[HSE06] K3Na2AuO2Te [P-4m2], -1% biaxial strain in the (001) plane: lattice constant a = 5.084 Å, lattice constant c = 9.264 Å, density = 3.606 g/cm³, mean distance to the nearest neighbour = 2.474 Å, shortest distance from O to its first shell of neighbours = 1.995 Å, longest distance from O to its first shell of neighbours = 1.995 Å
[r2SCAN] InAl7N2P6 [Pmm2]: lattice constant a = 3.708 Å, lattice constant b = 7.456 Å, lattice constant c = 10.46 Å, density = 2.972 g/cm³, mean distance to the nearest neighbour = 2.172 Å, shortest distance from Al to its first shell of neighbours = 1.982 Å
[HSE06] SrSn2Se3 [Immm], -2.4% uniaxial strain along [010]: lattice constant a = 4.340 Å, lattice constant b = 5.955 Å, lattice constant c = 13.05 Å, density = 5.533 g/cm³, mean distance to the nearest neighbour = 2.978 Å, shortest distance from Se to its first shell of neighbours = 2.977 Å
[PBEsol] Bi-IV [Cmce], -3% uniaxial strain along [010]: lattice constant a = 11.51 Å, lattice constant b = 6.460 Å, lattice constant c = 6.582 Å, density = 11.34 g/cm³, mean distance to the nearest neighbour = 3.284 Å, shortest distance from Bi to its first shell of neighbours = 3.230 Å; vs measured: Bi (Cmce): a = 4.53, c = 4.87 Å (film, 1 layer, 295 K, STM, on the paper's own axes); unstrained Bi (native bismuth, R-3m): density 9.8 g/cm³
[r2SCAN] Pd2AuBi4 [R-3m], at 1 GPa: lattice constant a = 4.586 Å, lattice constant c = 28.63 Å, density = 11.90 g/cm³, mean distance to the nearest neighbour = 2.843 Å, shortest distance from Pd to its first shell of neighbours = 2.779 Å, longest distance from Pd to its first shell of neighbours = 3.025 Å
[HSE06] LaLuAl2O6 [P-3m1], at 15 GPa: lattice constant a = 3.441 Å, lattice constant c = 11.22 Å, density = 6.694 g/cm³, mean distance to the nearest neighbour = 1.898 Å, shortest distance from La to its first shell of neighbours = 2.301 Å, longest distance from La to its first shell of neighbours = 2.301 Å
[r2SCAN+D3(BJ)] CSe2 [Pnma] (remark: doubtful): lattice constant a = 8.697 Å
[r2SCAN] Al4Zr2C5 [R-3m], -0.75% biaxial strain in the (10-10) plane: lattice constant a = 3.345 Å, lattice constant c = 40.69 Å, density = 4.454 g/cm³, mean distance to the nearest neighbour = 2.079 Å, shortest distance from Zr to its first shell of neighbours = 2.348 Å, longest distance from Zr to its first shell of neighbours = 2.386 Å